Compound & Symmetry & System & Theory & Remark & Result & measured \\
\hline
HfMoN2 & P-3m1 & +0.75% uniaxial strain along [1-100] & SCAN & doubtful & mean Fermi speed 3.585 10⁵ m/s & - \\
δ-tungsten mononitride & P-6m2 & - & AM05 & - & DOS near EF (about ±0.2 eV) 0.490 states/eV per atom; mean Fermi speed 7.321 10⁵ m/s & - \\
α-GeTe & R3m & - & hybrid DFT (HSE06) & - & theoretical minimum vertical band gap 0.977 eV & - \\
cubic perovskite AlLaO3 & - & +1% uniaxial strain along [110] & DFT (PBEsol) & - & V/N 10.8 Å3/atom & unstrained AlLaO3 (Pm-3m): volume = 11.11 Å³/atom (diffraction) \\
Cu3Ru & Fm-3m & - & DFT-LDA & - & magnetic moment per atom 0.27 μ_B/atom & - \\
CaCdF4 & R-3m & +2.25% biaxial strain in the (10-10) plane & DFT-LDA & - & conduction-band effective mass 0.54 mₑ & - \\
ilmenite sodium antimonate & - & -1.2% biaxial strain in the (0001) plane & DFT (PBE) & - & E_strained − E_unstrained 3.600 meV atom⁻¹; half-trace of the in-plane stress tensor (compression negative) -3.341 GPa & - \\
InLi2Sb & P4/mmm & +0.8% biaxial strain in the (001) plane & DFT (PBEsol) & doubtful: the k-mesh, or the interpolation on it, may be too coarse & V/N 20.0 Å3/atom & - \\
Ca2O6SnTi & I4/m & at 8 GPa & DFT (PBEsol) & - & theoretical band gap 3.43 eV & - \\
HfNbSi4Ti2 & Pmmm & +1.2% biaxial strain in the (001) plane & DFT (r2SCAN) & - & V/N 15.8 Å3/atom & - \\
CCa2P2Y2 & P-6m2 & - & PET-MAD-S 1.6 (machine-learned potential) & without LO-TO splitting & highest optical phonon frequency at Γ 441 cm^-1 & - \\
TiSiO4 (titanium orthosilicate) & Cmmm & +1% uniaxial strain along [001] & DFT-LDA & - & V/N 8.9 Å3/atom & - \\
TiNbAl6 & C2/m & - & DFT (r2SCAN) & - & theoretical band gap 0.00 eV & - \\
quartz (silicon dioxide) & P3_221 & +0.8% biaxial strain in the (0001) plane & rigid-ion Morse (force field) & - & V/N 12.9 Å3/atom & unstrained SiO2 (P3121): volume = 12.58 Å³/atom (diffraction) \\
InAlSb2 & R3m & at 8 GPa & DFT (PBEsol) & - & lattice parameter along the a axis 4.295 Å; length of lattice vector c 21.07 Å; mass density 5.704 g/cm³; avg. NN distance rNN 2.595 Å; ⟨d⟩ from the Sb site to its 4 NNs 2.633 Å & - \\
1T-VTe2 & P-3m1 & - & PBE+D3(BJ) & - & DOS near EF (about ±0.2 eV) 0.666 states/eV per atom; mean Fermi speed 3.244 10⁵ m/s; near-EF spin polarization 3.99 %; maximum local spin moment 0.742 μB & - \\
Ge2Ni2PdPtSi2 & Pm & - & DFT (r2SCAN) & - & DOS near EF (about ±0.2 eV) 0.342 states/eV per atom & - \\
tetragonal BaTiO3 & P4mm & +0.5% uniaxial strain along [001] & PET-OMAD-S (machine-learned potential) & - & V/N 12.8 Å3/atom & unstrained BaTiO3 (P4mm): volume = 12.85 Å³/atom (diffraction) \\
MoSe4Ti & P-3m1 & - & optB88-vdW & - & V/N 22.2 Å3/atom & - \\
TaAl5 & R-3c & +2.25% uniaxial strain along [0001] & DFT-LDA & - & V/N 15.9 Å3/atom & - \\
LiNb2O5 & Cmcm & - & DFT-LDA & - & mass density 4.685 g/cm³; avg. NN distance rNN 1.901 Å; lattice parameter along the a axis 3.858 Å; unit-cell edge length b 9.774 Å; length of lattice vector c 10.26 Å; mean radius of the first coordination shell around the niobium site 1.839 Å & - \\
C15 Al2Sc & Fd-3m & - & PET-OMat-S (machine-learned potential) & - & formation energy from the elements -0.50 eV atom⁻¹ & formation enthalpy = -141.6 kJ/mol (reaction calorimetry) \\
beta-gold monoselenide & C2/m & started as C2/m (form 1) & PBE+D4 & - & DOS near EF (about ±0.2 eV) 0.204 states/eV per atom & - \\
AlB3N4 & P-6m2 & at 2 GPa & GW (G0W0@PBEsol) & - & theoretical band gap 3.98 eV & - \\